Compound, Symmetry, expt., Method, Volume per atom [Å^3/atom]
LaB6, Pm-3m, volume = 10.26 Å³/atom (diffraction), vdW-DF2, 11
pyrite-type NiS2, Pa-3, "volume = 15.24 Å³/atom (135 K, diffraction)", BEEF-vdW, 16
B2 TiNi, Pm-3m, TiNi (P21/m): volume = 13.64 Å³/atom (diffraction), RPBE, 14
Sn2Ta2O7, Fd-3m, volume = 13.04 Å³/atom (diffraction), rVV10, 14
chalcopyrite CuAlSe2, I-42d, volume = 21.54 Å³/atom (diffraction), OFR2, 21
USi3, Pm-3m, volume = 16.44 Å³/atom (diffraction), r2SCAN+D3, 16
orthorhombic K4Nb2S11, Pca21, "volume = 25.87 Å³/atom (293 K, diffraction)", r2SCANh, 26
monoclinic Ag3VO4, C2/c, "volume = 14.58 Å³/atom (100 K, diffraction)", B3LYP, 16
C15 NbCr2, Fd-3m, volume = 14.13 Å³/atom (diffraction), PBEsol, 14
monoclinic Na2CdGe2Se6, Cc, "volume = 27.11 Å³/atom (296 K, diffraction)", BEEF-vdW, 29
Cr2N, P-31m, volume = 9.97 Å³/atom (diffraction), r2SCAN0, 11
β-NbPt3, -, volume = 15.35 Å³/atom (diffraction), vdW-DF2, 17